Computed values

BaGaAlSe4 in P4/nbm was studied in r2SCAN+D3(BJ)-ATM+SOC, where its volume equals 28.7 Å³/atom.

Within DFT-PBEsol, Pt$_3$S$_2$Se$_2$Te$_2$ in No. 8 is found to have a volume of 20.6 Å³/atom.

Mg2Ge2PAs3 in C2 was studied in DFT (r2SCAN), where its volume equals 24.0 Å³/atom.

Within r2SCAN+D3(BJ), ordered In$_{0.25}$Al$_{0.75}$P in No. 215 is found to have a volume of 21.4 Å³/atom.

Cd$_3$Zn$_4$Se$_7$ in No. 160 was studied in r2SCAN+D4, where its volume equals 25.0 Å³/atom.

LuCuS$_2$ in No. 156 was studied in DFT-PBEsol, where its volume equals 18.7 Å³/atom. Experimentally, LuCuS2 (Pnma) has a volume of 20.06 Å³/atom (diffraction).

Within DFT (r2SCAN), Sc3AgAl2 in P4/mmm is found to have a volume of 19.6 Å³/atom.

FePtNi2N in P4/mmm was studied in DFT-PBEsol (remark: not the ground state), where its volume equals 10.7 Å³/atom.

L12 TiNi3 in Pm-3m was studied in DFT-PBEsol, where its volume equals 11.2 Å³/atom. When TiNi3 (P63/mmc) is measured, the volume is 11.67 Å³/atom (diffraction).

Rh (metallic rhodium) in No. 194 was studied in r2SCAN+SOC, where its volume equals 13.7 Å³/atom. Experimentally, Rh (Fm-3m) has a volume of 13.75 Å³/atom (diffraction).

CuAg$_3$Ge$_2$Se$_2$Te$_4$ in No. 1 was studied in DFT-PBEsol, where its volume equals 27.4 Å³/atom.

α-tungsten diphosphide was studied in r2SCAN+SOC, where its volume equals 14.7 Å³/atom. Experimentally, it has a volume of 14.60 Å³/atom (diffraction).

Within DFT (r2SCAN), Zn$_3$BeN$_2$O in No. 123 is found to have a volume of 10.1 Å³/atom.

Within WC, La$_2$InS$_4$Cl in No. 12 is found to have a volume of 23.0 Å³/atom.

Within DFT-PBEsol, Zn$_2$Si$_2$P$_3$Sb in No. 5 is found to have a volume of 20.5 Å³/atom.

Within DFT-PBEsol, ScAsS in No. 129 is found to have a volume of 17.6 Å³/atom.

Within MS-PBEl, Ta$_5$Mo in No. 123 is found to have a volume of 17.3 Å³/atom.

Within r2SCAN+SOC, NaCdIrH$_6$ in No. 216 (external pressure of 2.5 GPa) is found to have a volume of 9.0 Å³/atom.

BeZnSe$_2$ in No. 115 (uniaxially strained by -1% along [001]) was studied in DFT (r2SCAN), where its volume equals 19.8 Å³/atom.

Within HSEsol, Ti$_3$Mn in No. 71 is found to have a volume of 14.7 Å³/atom.

Within DFT-PBEsol, SrRhO$_6$I in No. 149 is found to have a volume of 14.0 Å³/atom.

Cd$_2$HgZnS$_4$ in No. 115 was studied in GAM, where its volume equals 25.5 Å³/atom.

Within OFR2, Rh3Co in Pm-3m is found to have a volume of 13.0 Å³/atom.

Within DFT (r2SCAN), ordered AlAs$_{0.5}$Sb$_{0.5}$ in No. 156 (-0.5% equibiaxial strain in (0001)) is found to have a volume of 25.9 Å³/atom.